DFT results

Mg$_3$Cd$_3$S$_5$Te (No. 156) by MACE-MPA-0 (machine-learned potential) (remark: without LO-TO splitting) → highest Γ-point phonon frequency 361 cm-1
Ca3MgPSbI2 (Pm) by DSH → calculated band-gap energy 1.8 eV
scheelite-type calcium molybdenum oxide (No. 88), uniaxial strain ε = +1% along [001] by DD-r2SCANH → calculated band-gap energy 6.1 eV; vs observed: unstrained CaMoO4 (I41/a): band gap 4.76 eV (single crystal, optical absorption edge)
GaHg$_2$AgSe$_4$ (No. 121) by vdW-DF-cx (remark: doubtful: it includes the strain energy of another functional's geometry) → E$_f$ -0.3 eV/atom
Ga$_2$In$_2$PSbN$_2$ (No. 6) by r2SCAN+SOC → calculated band-gap energy 0.0 eV
rhombohedral boron nitride, P = 3 GPa by r2SCAN+rVV10 → unit-cell edge length a 2.496 angstrom, lattice parameter c 9.171 angstrom, density ρ 2.499 g/cm^3, average distance from each atom to its closest neighbor 1.441 angstrom, smallest first-neighbour distance of nitrogen 1.441 angstrom, first-shell N bond distance (max.) 1.441 angstrom; vs observed: BN (rhombohedral, R3m) at ambient pressure: a = 2.504, c = 10.01 Å (hexagonal axes), density 2.25 g/cm³
BaAuIn3 (I4mm) by AM05 (remark: without LO-TO splitting) → highest Γ-point phonon frequency 156 cm-1
Ca1 N2 Sn1 (I-42d) by PET-OMAD-S (machine-learned potential) (remark: doubtful: the cell is unstable against strain in DFT) → compression modulus 95 GPa